Computed values

GaMg3 [Pmmn], V_Ga^0 center, 32-site supercell by OFR2 => D(E) averaged from about 0.4 eV below to about 0.4 eV above EF 0.378 states/eV per atom
Y3LaPo4 [Pm-3m], Sb_Po center (next to 2 La and 4 Y), 1 out of 16 by r²SCAN => D(E) averaged from about 0.4 eV below to about 0.4 eV above EF 0.685 states/eV per atom
Rh8La3Sr [R3m], V_La^0 center (next to 4 La and 12 Rh), 36-site supercell by BEEF-vdW => D(E) averaged from about 0.4 eV below to about 0.4 eV above EF 0.921 states/eV per atom
Ti4Ni2O [Fd-3m], S substituting for O, 1 in 4 by PBEsol => D(E) averaged from about 0.4 eV below to about 0.4 eV above EF 1.115 states/eV per atom, largest atomic spin magnetic moment 0.000 μ_B
Y5Ir3 [P63/mcm], Lu substituting for Y (14-fold site), 1 in 20 by r2SCAN+SOC => D(E) averaged from about 0.4 eV below to about 0.4 eV above EF 0.661 states/eV per atom
AgSrGe3 [I4mm], V_Sr^0 center, 25-site supercell by PBEsol => D(E) averaged from about 0.4 eV below to about 0.4 eV above EF 0.320 states/eV per atom
IrHf6Sb2 [P31m], Ir_Hf^0 center (14-fold site), 27-site supercell by HSE06 => D(E) averaged from about 0.4 eV below to about 0.4 eV above EF 0.482 states/eV per atom
InAlIr2O8 [P-1] by LDA => D(E) averaged from about 0.4 eV below to about 0.4 eV above EF 0.478 states/eV per atom
Ru6NbTa2Ti3 [P-3m1], Ta_Ru^0 center (next to 4 Ta and 4 Ti), 36-site supercell by HISS => D(E) averaged from about 0.4 eV below to about 0.4 eV above EF 0.304 states/eV per atom
Al3Pt2 [P-3m1], Na_Pt center, 1 out of 18 by PBEsol => D(E) averaged from about 0.4 eV below to about 0.4 eV above EF 0.203 states/eV per atom
Co2CrGe [Cmmm] by N12 => D(E) averaged from about 0.4 eV below to about 0.4 eV above EF 0.792 states/eV per atom, spin polarisation near the Fermi level 71.69 %, largest atomic spin magnetic moment 2.104 μ_B
GaPd7As2Te2 [I4/mmm], Se_Te center, 1 out of 4 by r2SCAN-L => D(E) averaged from about 0.4 eV below to about 0.4 eV above EF 0.358 states/eV per atom
Ga2Zn4Ca5Sr [P3m1] by PBEsol => D(E) averaged from about 0.4 eV below to about 0.4 eV above EF 0.599 states/eV per atom, Ca3Zn2Ga–Sr3Zn2Ga mixing energy (P-3m1 endmembers as reference) 9.469 meV atom⁻¹
L10 NiCo by PBEsol => D(E) averaged from about 0.4 eV below to about 0.4 eV above EF 1.168 states/eV per atom, spin polarisation near the Fermi level -69.79 %, largest atomic spin magnetic moment 1.680 μ_B [lab value: NiCo (alloy, Fm-3m): ordered moment = 1.8 μB (for Co, neutron diffuse scattering)]
SnGa2Y5 [Fmmm], V_Sn^0 center, 32-site supercell by LDA => D(E) averaged from about 0.4 eV below to about 0.4 eV above EF 1.177 states/eV per atom
Al2LaGe2 [P-3m1], Cd_Al center, 1 out of 12 by r²SCAN => D(E) averaged from about 0.4 eV below to about 0.4 eV above EF 0.333 states/eV per atom